Computed values

Q: What does HSE06 hybrid DFT give for Bi_{Sn} (next to 2 S and 4 Te) in S4Sn3Te4Ti (C2) (1 in 6)?
A: The energy of substitution is 0.18 eV.

Task: estimate the SevenNet-l3i5 (machine-learned potential) result for Sc6Se5S (C2/m).
Answer: VRH shear modulus G 28.84 GPa, Hill Young's modulus EH 76.99 GPa, Poisson's ratio (Voigt–Reuss–Hill average) 0.335, longitudinal wave velocity of the polycrystalline aggregate 4.926 km/s, S-wave velocity of the polycrystalline material 2.456 km/s and elastic-constant Debye temperature TD 301.4 K

Q: What does DFT-LDA give for the (10-10) facet of ScZn6Zr2 (P6/mmm) (6.4 Å film)?
A: The N(E) within ~0.2 eV of EF is 0.965 states/eV per atom.

Task: estimate the r²SCAN+D3(BJ) result for the (110) facet of Al5NbRh4 (P4/mmm) (6.3 Å film) (remark: doubtful: it includes the strain energy of another functional's geometry).
Answer: surface energy 2.47 J m-2

Q: What does HSE06 hybrid DFT give for Li_{Mg} in MgS4Zn3 (Pmm2) (1 in 4)?
A: The calculated width of the largest electronic gap close to EF is 3.616 eV and the calculated energy gap between occupied and unoccupied states is 0.000 eV.
Experiment gives Zn0.75Mg0.25S (alloy, P63mc) a band gap of 3.95 eV (film, 300 K, optical transmission).

Q: What does HSE06 hybrid DFT give for Ag2BiKNa3Sb (Pm)?
A: The ΔE_mix vs. Amm2 Na4Ag2SbBi and Amm2 K4Ag2SbBi is 19.84 meV/atom.

Task: estimate the r2SCAN meta-GGA result for the (110) facet of NiRu2Sc3 (P4/mmm) (9.0 Å film).
Answer: surface energy 2.00 J m-2

Q: What does DFT (PBEsol) give for HfMg4Ni8Zr3 (I4/mmm)?
A: The N(E) within ~0.4 eV of EF is 0.734 states/eV per atom and the ΔE_mix vs. P4/mmm MgZrNi2 and P4/mmm MgHfNi2 is 0.334 meV/atom.

Q: What does r2SCAN meta-GGA give for Zr substituting for Ca in CaF2 (Fm-3m) (1 in 8)?
A: The energy of substitution is 4.06 eV.

Task: estimate the r2SCAN meta-GGA result for AuCuS4 (P2/c).
Answer: mean atomic volume 19.0 Å^3/atom

Q: What does rev-vdW-DF2 give for a sheet of GeBiSbTe4 (C2/m) (2 layers)?
A: The ionisation energy is 4.88 eV.

Q: What does DFT-LDA give for the (100) surface of BaAuIn2Ge (I4mm) (4.7 Å film)?
A: The calculated band-gap energy is 0.00 eV.

Q: What does PET-OMat-S (machine-learned potential) give for neutral Au_{Sc} in AuPtSc (I4mm) (27-atom cell, from the pure elements)?
A: The E_form is 2.78 eV.

Q: What does HSE12s give for As4GaIn5P2 (P3m1)?
A: The calculated width of the largest electronic gap close to EF is 0.479 eV and the calculated energy gap between occupied and unoccupied states is 0.479 eV.

Q: What does optB88-vdW give for the (001) surface of Ta3Al (Cmcm) (7.0 Å film)?
A: The N(E) within ~0.2 eV of EF is 1.006 states/eV per atom.

Task: estimate the r²SCAN+rVV10 result for Cu substituting for Pd (next to 8 Pd and 4 Ta) in TaPd6Te (P4/mmm) (1 in 24) (remark: doubtful: it includes the strain energy of another functional's geometry).
Answer: energy of substitution 0.41 eV

Q: What does r2SCAN meta-GGA give for the (11-20) facet of IrO3 (R-3c) (7.2 Å film)?
A: The workfunction is 6.80 eV.

Task: estimate the LMBJ result for Ba2CuF6 (Cmce).
Answer: net spin moment 0.11 Bohr magnetons per atom

Q: What does r2SCAN meta-GGA give for Hf3AlC (Cmcm)?
A: The formation enthalpy is -0.71 eV/atom.

Task: estimate the r²SCAN+D3(BJ) result for Br7Cd4I (Pm).
Answer: mean atomic volume 30.0 Å^3/atom

Task: estimate the PET-MAD-S 1.6 (machine-learned potential) result for S3Se5Ta2W2 (Cm) (remark: doubtful: it includes the strain energy of another functional's geometry).
Answer: formation enthalpy -0.88 eV/atom

Task: estimate the optB88-vdW result for the (010) surface of HfNb2MoC4 (C2/m) (4.7 Å film).
Answer: N(E) within ~0.2 eV of EF 0.615 states/eV per atom

Q: What does DFT-LDA give for the (001) surface of KHSeO3 (P-1) (11.7 Å film)?
A: The ionisation energy is 5.60 eV.

Q: What does r2SCAN meta-GGA give for neutral V_{In} (next to 4 In and 1 Te) in Bi2In5Te (Fmm2) (32-atom cell)?
A: The N(E) within ~0.4 eV of EF is 0.401 states/eV per atom.